Computed values

YBiTeSe [R3m] by SevenNet-l3i5 (machine-learned potential) → formation energy from the elements -0.80 eV atom⁻¹
Pb₂SnSSe₂ [Immm], -1.5% [100] uniaxial strain by PET-OMat-S (machine-learned potential) → energy relative to the unstrained structure 0.869 meV atom⁻¹, uniaxial stress (tension positive) -0.650 GPa
SiGe [P3m1] by rVV10 → reciprocal of the direction-averaged inverse hole effective mass 0.086 m₀
SnSb₂S₂Te₂, ultrathin sheet, biaxial strain ε_∥ = -0.5% by revPBE (remark: doubtful) → electron affinity (EA) 4.14 eV
Ge₂SbScTe₅ [P3m1] by PBE+SOC (remark: doubtful: the gap is so narrow that the bands may be crossed or inverted) → calculated bandgap 0.04 eV
TiMoAlC [P-3m1], +1% biaxial strain in the (0001) plane by PBEsol → strain perpendicular to the (0001) plane -0.668 %
TiSiO4 [C2], +2% biaxial strain in the (001) plane by PBE (remark: doubtful) → effective mass of electrons 7.47 m₀
In₂AsSb [P-4m2], (100) biaxial strain, ε = -0.75% by PBE → average volume per atom 32.7 Å³/atom
SnSi7 [P-43m], +0.5% uniaxial strain along [110] by PET-OMat-S (machine-learned potential) → average volume per atom 22.1 Å³/atom
NaCrTe₂ [R-3m] by PBE → largest local spin magnetic moment μ_spin 3.093 Bohr magnetons
Au₂Pb [Fd-3m] by PBEsol → average volume per atom 21.2 Å³/atom; vs experiment: volume = 20.75 Å³/atom (diffraction)
Sn₂Si₃CGe₄ [Imm2], (001) biaxial strain, ε = +2% by PBEsol → average volume per atom 21.7 Å³/atom
Co₄InP [P-6m2] by SevenNet-0 (machine-learned potential) → lowest optical-branch frequency at the BZ center (negative for an imaginary mode) -114.1 cm-1
bct Sn [I4/mmm] by PBEsol → average volume per atom 26.2 Å³/atom; vs experiment: volume = 29.51 Å³/atom (diffraction)
inverse spinel Fe₃O₄, (001) biaxial strain, ε = -1.2% by PBE (remark: not the ground state) → average volume per atom 10.9 Å³/atom; vs experiment: unstrained Fe3O4 (Fd-3m): volume = 10.53 Å³/atom (10 K, diffraction)
Ti₂SiGe [P-6m2], (11-20) biaxial strain, ε = -2% by PBEsol → average volume per atom 16.8 Å³/atom
Sr2HfSnO6 [C2/m] by PBEsol → reciprocal of the direction-averaged inverse hole effective mass 1.986 m₀, modulus of rigidity (Hill average) 81.19 GPa, polycrystalline Young's modulus (Hill) 209.0 GPa, Poisson's ratio (Hill) 0.287, isotropic aggregate V_P 6.199 km/s
K₂TaNbO₆ [Pm] by PBEsol → calculated direct band gap 2.253 eV
Sn₂STe [P4/mmm] by RPBE → average volume per atom 30.3 Å³/atom
TaRuS₄ [P2₁/c], P = 10 GPa by LDA → mean density of states in a window of roughly ±0.4 eV centred on E_F 0.471 states/eV per atom
Au₂CuIn [P4/mmm], (001) biaxial strain, ε = +3% by PBE → average volume per atom 17.7 Å³/atom
Na₂TaNbO₆ [P4/m] by PBE → average volume per atom 12.2 Å³/atom
Cs2LuAgI6 [Fm-3m], +0.75% shear strain between [110] and [001] by revPBE+D3(BJ) → energy relative to the unstrained structure -0.035 meV atom⁻¹, tangential stress 0.014 GPa
VMoSe3Te [P3m1] by rev-vdW-DF2 → theoretical density 6.589 g/cm3, mean distance to the closest neighbouring atom 2.548 Å, lattice parameter a 3.368 Å, c-axis length 13.12 Å, average distance from the V site to its 6 nearest neighbors 2.581 Å